Calculated properties

According to DFT (PBE), MnCr3Se4 (No. 10) (+3.6% [100] uniaxial strain, lateral dimensions fixed) has a DOS near EF (about ±0.2 eV) of 0.755 states/eV per atom, a spin polarisation near the Fermi level of -17.79 % and a maximum site-projected spin moment of 3.715 μ_B.
At the revTPSS level, FeSiO3 (C2/c) (spins alternating (001) planes) shows a maximum site-projected spin moment of 3.540 μ_B.
According to PET-OMat-S (machine-learned potential), IrCo3 (Pm-3m) (on the lattice of TaCo3) has a lowest ω_opt(Γ) (< 0 if imaginary) of 125.2 1/cm.
According to DFT (PBEsol), MgCaAsI (No. 25) ((001)-plane biaxial strain: +0.5%) has a strain energy per atom of 0.139 meV/atom and a mean in-plane stress (negative in compression) of 0.142 GPa.
According to DFT-LDA, CoAl2 (P-3m1) (spins alternating (10-10) planes) has a ρ of 4.811 g/cm^3 and an average nearest-neighbor distance of 2.401 Å.
At the PET-OMat-S (machine-learned potential) level, RuAsSb (Pmn21) shows a lowest ω_opt(Γ) (< 0 if imaginary) of 95.10 1/cm.
In the lab, TiO2 (Pbca) shows a = 5.138 Å (single crystal, 298 K, single-crystal X-ray diffraction, on the paper's own axes) and a density of 4.11 g/cm³ (brookite, typical value for natural mineral). According to DFT (PBEsol), brookite (titania) has a lattice parameter a of 5.127 Å, a b of 9.172 Å, a lattice parameter c of 5.443 Å, a ρ of 4.145 g/cm^3 and an average nearest-neighbor distance of 1.879 Å.
At the DFT (PBEsol) level, Nb3Ta3C2N4 (No. 8) (P = 2.5 GPa) shows a lattice parameter a of 12.06 Å, a b of 2.989 Å, a lattice parameter c of 7.499 Å, a ρ of 11.87 g/cm^3, an average nearest-neighbor distance of 2.181 Å and a min. Nb–1NN distance of 2.165 Å.
At the DFT (PBEsol) level, Ga4AlAs5 (No. 82) shows a volume of 23 Å^3/atom.
At the PBEsol+D3(BJ) level, zinc blende gallium antimonide (No. 216) shows a volume of 28 Å^3/atom.
At the DFT (PBEsol) level, half-Heusler NiTiSi shows a bulk modulus K of 170 GPa.
According to r2SCAN meta-GGA, ZnMgSe2 (No. 156) (remark: doubtful: it includes the strain energy of another functional's geometry) has an enthalpy of formation of -1.1 eV atom⁻¹.